Calculated properties

compound  symmetry  system  functional  result  measured
layered hexagonal MgMoN2  -  -1.5% biaxial strain in the (0001) plane  GW (G₀W₀@PBEsol)  computed lowest direct band-gap energy E_dir 2.307 eV  -
AgS2Sb  #62  -  DFT (LDA)  computed lowest direct band-gap energy E_dir 1.219 eV  AgS2Sb (miargyrite, monoclinic, Cc): band gap 1.72 eV (powder, diffuse reflectance spectroscopy)
Pb4SSe4Sr  #71  -2% biaxial strain in the (100) plane  DFT-PBEsol  computed lowest direct band-gap energy E_dir 0.632 eV  -
S7Se3SnTi4  #156  on the lattice of Hf4SnS7Se3  HSE06+D3(BJ)  computed lowest direct band-gap energy E_dir 0.877 eV  -
AgLuO2  #194  +2.25% shear strain between [0001] and [1-100]  DFT-r2SCAN  computed lowest direct band-gap energy E_dir 2.738 eV  -
CuNbO3  P21/c  +2% biaxial strain in the (001) plane  WC  computed lowest direct band-gap energy E_dir 0.905 eV  unstrained CuNbO3 (C2/m): smallest direct gap 2.09 eV (powder, diffuse reflectance)
MgZn2HgS4  I-4  -  DFT-HSE06  computed lowest direct band-gap energy E_dir 2.608 eV  -
C10H22  P-1  at 1.5 GPa  CAM-B3LYP  computed lowest direct band-gap energy E_dir 11.59 eV  -
Mg2PbTe4Zn  #8  on the lattice of Mg2CdZnTe4  GW (G₀W₀@HSE06)  computed lowest direct band-gap energy E_dir 2.095 eV  -
Xe  R-3m  at 4 GPa  HISS  computed lowest direct band-gap energy E_dir 8.125 eV  Xe (fcc, Fm-3m) at ambient pressure: band gap 9.3 eV
N  #15  at 2 GPa  HSE06+D3  computed lowest direct band-gap energy E_dir 9.458 eV; directionally averaged hole effective mass (harmonic mean) 3.714 m0  N2 (Pa-3): optical gap 8.5 eV (film, 6 K, VUV absorption)
Cl4Cs2F2Ti  #12  -  DFT-HSE06  computed lowest direct band-gap energy E_dir 3.591 eV; median optical excitation energy 10.91 eV  -